Calculations on Lu$_2$Si$_2$O$_7$ in C2/m with r2SCAN+D3(BJ) yield a volume of 12.4 Å³ per atom. Measurements on Lu2Si2O7 (C2/m) find a volume of 12.51 Å³/atom (293 K, diffraction).
With r²SCAN, we obtain for CaRh2TlSi in I4mm (at 5 GPa) a density of states within about 0.2 eV of the Fermi level of 0.377 states/eV per atom.
With DFT-LDA, we obtain for NaAlPoTe in Ima2 a mean electron effective mass of 0.28 electron masses.
Calculations on cyclohexaselenium (Se) (at 2 GPa) with HSE06+D3 (remark: without LO-TO splitting) yield a highest zone-center phonon frequency of 261 cm⁻¹. When Se (trigonal, P3121) at ambient pressure is measured, the highest zone-centre phonon is 233 cm⁻¹ (vibrational spectroscopy).
With r²SCAN, we obtain for InAgSeTe in R$\bar{3}$m a density of states within about 0.2 eV of the Fermi level of 0.142 states/eV per atom.
With MACE-MPA-0 (machine-learned potential), we obtain for Au$_4$O$_3$ in I4$_1$/amd an elastic constant C11 of 110.1 GPa, an elastic constant C12 of 72.64 GPa, an elastic constant C13 of 90.71 GPa, an elastic constant C33 of 135.4 GPa and an elastic constant C44 of -6.49 GPa.
With HSE06+D3, we obtain for InSbS$_4$ in P2/m a theoretical band gap of 1.27 eV.
Calculations on SrLa2Se2F4 in I4/mmm with r²SCAN yield a volume of 19.2 Å³ per atom.